indium gallium aluminum phosphide (InGaAlP3) (space group Imm2, orthorhombic) / SevenNet-0 (machine-learned potential) (remark: without LO-TO splitting) / highest phonon wavenumber at q = 0 (without LO–TO splitting): 391 cm^-1
iron manganese carbide (FeMn7C2) (space group P4/mmm, tetragonal) / MACE-MPA-0 (machine-learned potential) / compression modulus: 139 GPa
ordered Sn0.25Si0.75O2 (space group P2/m, monoclinic), uniaxially strained by +1.5% along [001] / r²SCAN / effective mass of electrons: 0.45 m_0
beryllium germanide (Be2Ge) (space group Fm-3m, cubic), +1.5% biaxial strain parallel to (110) / PBEsol / lowest ω_opt(Γ) (< 0 if imaginary): 343.2 cm^-1
SnSi5C6 (space group Cm, monoclinic) / TPSS / reciprocal of the direction-averaged inverse hole effective mass: 0.688 m_0
TiSi2C3 (space group P3m1, trigonal), uniaxially strained by +2% along [0001] / PBE / reciprocal of the direction-averaged inverse hole effective mass: 0.748 m_0 / strain-induced change in total energy: 5.056 meV per atom / σ_uniaxial (tensile > 0): 7.193 GPa
HfOS (space group P213) / PBEsol / compression modulus: 154 GPa
sodium calcium zinc fluoride (Na2CaZnF6) (space group P4/mmm, tetragonal) / PBEsol (remark: doubtful) / reciprocal of the direction-averaged inverse hole effective mass: 1.971 m_0
body-centered cubic K / PBE+D3(BJ) (remark: doubtful: the k-mesh, or the interpolation on it, may be too coarse) / density of states within about 0.2 eV of the Fermi energy: 0.734 states/eV per atom / mean magnitude of the group velocity on the Fermi surface: 8.372 10⁵ m/s
barium tin titanium oxide (Ba2SnTiO6) (space group P4/mmm, tetragonal), -2% biaxial strain parallel to (001) / rigid-ion Morse (force field) / V/N: 13 Å³/atom
Th2N2BrCl (space group P2_1/m, monoclinic), -3% biaxial strain parallel to (001) / PBEsol / effective mass of electrons: 0.59 m_0
Li2HgPb (space group P63/mmc) / WC / V/N: 23 Å³/atom
ordered Ge0.5Si0.5O2 (space group Cmmm, orthorhombic), uniaxially strained by +2.4% along [001] / PBEsol (remark: without LO-TO splitting) / highest phonon wavenumber at q = 0 (without LO–TO splitting): 866 cm^-1
Ge4S2SeTe (space group Pm, monoclinic) / HSE06 / theoretical E_g: 1.1 eV
As2AlB3N6 (space group P3m1, trigonal), at 8 GPa / PBE+D3(BJ) / V/N: 10 Å³/atom
Y2Sc5InN8 (space group P4/mmm) / PBEsol / shear modulus (VRH average): 135.8 GPa / E_VRH: 330.6 GPa / C11: 366.7 GPa / C12: 99.91 GPa / C13: 111.1 GPa
FeWS3Se (space group P3m1, trigonal), at 1 GPa / rev-vdW-DF2 / a-axis length: 3.214 angstrom / length of lattice vector c: 11.56 angstrom / theoretical density: 6.657 g/cm3 / mean NN distance: 2.367 angstrom / d_min(Fe–first shell): 2.267 angstrom / longest Fe bond length in the first coordination shell: 2.268 angstrom
Ge2Si3 (space group R-3m) / GFN1-xTB (tight binding) / V/N: 23 Å³/atom
Fe-Co-Ni compound Fe5Co4Ni (space group R-3m, rhombohedral), +0.75% biaxial strain parallel to (0001) / EAM (force field) / V/N: 12 Å³/atom
W2Ni (space group I4/mmm) / PBE / density of states within about 0.2 eV of the Fermi energy: 1.336 states/eV per atom / mean magnitude of the group velocity on the Fermi surface: 2.120 10⁵ m/s
lead cadmium sulfide (PbCdS2) (space group P4/mmm, tetragonal), constrained to the SnCdS2 lattice / PBEsol / mean NN distance: 2.779 angstrom / average nearest-neighbor distance at the 6-coordinate Pb site: 2.784 angstrom
beryllium zinc sulfide (BeZnS2) (space group R3m, rhombohedral), +1% biaxial strain parallel to (0001) / MACE-MPA-0 (machine-learned potential) / V/N: 18 Å³/atom
CuO2 (space group Cmcm) / PBE+D3(BJ) / V/N: 10 Å³/atom [experimental value: CuO2 (Fmmm): volume 18.93 Å³/atom (diffraction)]
ordered AlP0.5As0.5 (space group P-4m2, tetragonal) / r²SCAN / compression modulus: 83 GPa